formula & symmetry & theory & result & lab value \\
\hline
PdUO$_{4}$ & P2$_{1}$/c & DFT-r2SCAN & mass density 8.18 g/cm^3; cohesive energy 5.79 eV atom⁻¹ & - \\
KGd$_{4}$N$_{4}$F & I4/m & DFT-r2SCAN & largest local moment 6.88 Bohr magnetons; μ$_{0M}$ 2.02 T; energy change from FM to the most stable non-FM ordering 2 meV per magnetic atom & - \\
KAuO$_{2}$ (potassium aurate) & P4/mbm & DFT-r2SCAN & mass density 6.92 g/cm^3; signed distance to the hull of all other phases (positive above) 51 meV per atom; cohesive energy 3.35 eV atom⁻¹ & KAuO2 (Pmmm): density 7.06 g/cm³ (X-ray powder diffraction) \\
V3AsN & Cmcm & r2SCAN+rVV10 & net spin moment 0.0 μB per atom & - \\
PtZnAl$_{3}$ & P3m1 & DFT-PBE & mass density 6.82 g/cm^3; signed distance to the hull of all other phases (positive above) 129 meV per atom; cohesive energy 3.80 eV atom⁻¹; D(E$_{F}$) 0.30 per eV per atom & - \\
LuMoCS & Pmmn & DFT-PBE & mass density 8.79 g/cm^3; signed distance to the hull of all other phases (positive above) 167 meV per atom; cohesive energy 6.17 eV atom⁻¹; D(E$_{F}$) 0.28 per eV per atom & - \\
Tl$_{2}$AgScF$_{6}$ & P$\bar{4}$m2 & DFT-r2SCAN & mass density 6.21 g/cm^3; signed distance to the hull of all other phases (positive above) 27 meV per atom & - \\
NaN3 & R-3m & r2SCANh & formation energy per atom -0.1 eV atom⁻¹ & formation enthalpy 21.25 kJ/mol (298 K) \\
CoVF$_{8}$ & P2$_{1}$ & r2SCAN+U & net spin moment 0.0 μB per atom & - \\
NbICl$_{3}$ & Imm2 & r2SCAN+rVV10 & volume 28 Å³/atom & - \\
GeO$_{2}$ (germanium dioxide) & I$\bar{4}$ & DFT-HSE06 & calculated energy gap 5.8 eV & GeO2 (amorphous): optical gap 5.6 eV (absorption edge, fused glass) \\
SmMgZn2 & Fm-3m & the Hubbard-I limit (on PBEsol, with multiplets scaled to measurement) & energy of the unoccupied 4f level above the Fermi level 1.20 eV; rare-earth valence (Hubbard-I) 3 & - \\